Calculated properties

YAl2GaO6 [#146] was studied in SevenNet-l3i5 (machine-learned potential), where its compression modulus equals 172 GPa.
Within DFT (PBEsol), MgZn2O3 [#156] (at 4 GPa) is found to have a conduction-band effective mass of 0.21 m0.
scandium tantalate [#119] (-3% uniaxial strain along [100]) was studied in PET-OMat-S (machine-learned potential), where its volume per atom equals 13.4 A^3/atom.
Within LAK, In2AlNSb2 [I-4m2] (-3% biaxial strain in the (001) plane, other dimensions held) is found to have a density of states within about 0.2 eV of the Fermi energy of 0.192 states/eV per atom, a strain energy per atom of 23.49 meV/atom and an average in-plane stress (tensile positive) of -4.596 GPa.
Within B3PW91, InAl2As3 [#156] is found to have a calculated minimum direct band gap of 2.020 eV.
Within DFT-LDA, monoclinic indium monoselenide [#12] (remark: doubtful: it includes the strain energy of another functional's geometry) is found to have an E_f of -0.46 eV per atom. In experiments on InSe (R3m), the formation enthalpy is -118 kJ/mol (powder, 298 K, standard enthalpy from Barin's thermochemical tables).
Within MACE-MPA-0 (machine-learned potential), scandium niobate [#115] (remark: without LO-TO splitting) is found to have an ω_max(Γ) of 613 1/cm.
Within PW91, 4H-silver [#194] (+4.5% shear strain between [1-100] and [0001]) is found to have a density of states within about 0.2 eV of the Fermi energy of 0.274 states/eV per atom and an average Fermi velocity of 13.16 10⁵ m/s.
Within SevenNet-l3i5+D3(BJ) (machine-learned potential), ordered Zr0.5Ti0.5S2 [#164] is found to have a volume per atom of 20.0 A^3/atom.
Mg2AsF [#160] was studied in DFT-LDA, where its harmonic mean of the directional hole effective masses equals 0.274 m0.
Within hybrid DFT (HSE06), anti-K2NiF4-type Ca4As2O is found to have a calculated energy band gap of 1.94 eV.
LiLu4AlSe8 [#216] (+2.4% biaxial strain in the (110) plane) was studied in revTPSS, where its harmonic mean of the directional hole effective masses equals 0.412 m0.
GaSb3Se2Te4 [#6] was studied in DFT (PBE) (remark: doubtful: it includes the strain energy of another functional's geometry), where its E_f equals -0.15 eV per atom.
Within DFT (PBEsol), ordered GaP0.5As0.5 [#156] (+2.4% biaxial strain in the (0001) plane, other dimensions held) is found to have an average nearest-neighbour interatomic distance of 2.413 Å, a smallest first-neighbour distance of gallium of 2.383 Å and a distance from gallium to the furthest atom in its first coordination sphere of 2.475 Å.
Within DFT (PBE), ordered Mg0.5Zn0.5O [#156] (+1.2% biaxial strain in the (0001) plane) is found to have a strain energy per atom of 2.159 meV/atom and an average in-plane stress (tensile positive) of 2.306 GPa.
Within DFT (PBE), 1H-CaAlSi [P-6m2] (+1.5% biaxial strain in the (0001) plane) is found to have a lattice parameter a of 4.268 Å, a lattice parameter c of 4.342 Å, a crystal density of 2.306 g/cm³, an average nearest-neighbour interatomic distance of 2.738 Å, a smallest first-neighbour distance of calcium of 3.284 Å and a distance from calcium to the furthest atom in its first coordination sphere of 3.284 Å. As measured, unstrained CaAlSi (hexagonal 1H, flat AlSi planes, P-6m2) has a = 4.196, c = 4.414 Å (single crystal, synchrotron x-ray and neutron diffraction).
NaZn3B [#191] (at 6 GPa) was studied in BLYP (remark: doubtful), where its density of states within about 0.2 eV of the Fermi energy equals 0.258 states/eV per atom.
Within MACE-MPA-0 (machine-learned potential), ScNbB2 [#26] is found to have a volume per atom of 12.2 A^3/atom.
PtAs2O6 [#162] was studied in DFT (PBEsol), where its volume per atom equals 10.6 A^3/atom.
LiFe2AgO6 [#155] was studied in DFT (PBEsol), where its largest atomic spin magnetic moment equals 2.036 Bohr magnetons.
Li2MnCoP2 [#115] was studied in DFT (PBE), where its E_f equals -0.69 eV per atom.
Cu2GaAlO4 [#164] was studied in PBE+U, where its conduction-band effective mass equals 0.41 m0.
Cs2Pb2Cl3Br3 [#25] was studied in PET-MAD-S 1.6+D3(BJ) (machine-learned potential), where its E_f equals -1.74 eV per atom.
Within DFT (PBE), BaNbO2S [#123] is found to have a second-order elastic constant C33 of 202.3 GPa, a second-order elastic constant C44 of 41.62 GPa, a VRH Poisson's ratio of 0.267, a longitudinal wave velocity of the polycrystalline aggregate of 6.145 km s⁻¹, a transverse acoustic velocity vT in polycrystalline form of 3.465 km s⁻¹ and an elastic-constant Debye temperature TD of 442.2 K.
Ga6P3As2Sb [Cm] was studied in BLYP+D3, where its calculated energy band gap equals 0.00 eV.
Within DFT (PBEsol), Ta3W2C5 [R-3m] (+3% biaxial strain in the (0001) plane) is found to have a volume per atom of 11.1 A^3/atom.
Ge2SiC [Pmm2] was studied in DFT (PBEsol), where its density of states within about 0.4 eV of the Fermi energy equals 0.147 states/eV per atom.
Within DFT (PBE), a sheet of CdHgBr4 is found to have a conduction-band effective mass of 0.48 m0.
Within DFT-LDA, In6AlP4As3 [R3m] (remark: doubtful: the gap is so narrow that the bands may be inverted) is found to have a harmonic mean of the directional hole effective masses of 0.069 m0.
cubic strontium titanate (at 4.5 GPa) was studied in rigid-ion Morse (force field), where its volume per atom equals 11.8 A^3/atom. In experiments on SrTiO3 (Pm-3m) at ambient pressure, the volume is 11.85 Å³/atom (diffraction).
Within DFT-LDA, NbReS2Te2 [#31] (+2.4% biaxial strain in the (001) plane, other dimensions held) is found to have a calculated energy band gap of 0.00 eV.
CsRbSiBrI5 [#44] (+2.4% biaxial strain in the (001) plane, other dimensions held) was studied in DFT (r2SCAN), where its conduction-band effective mass equals 0.38 m0.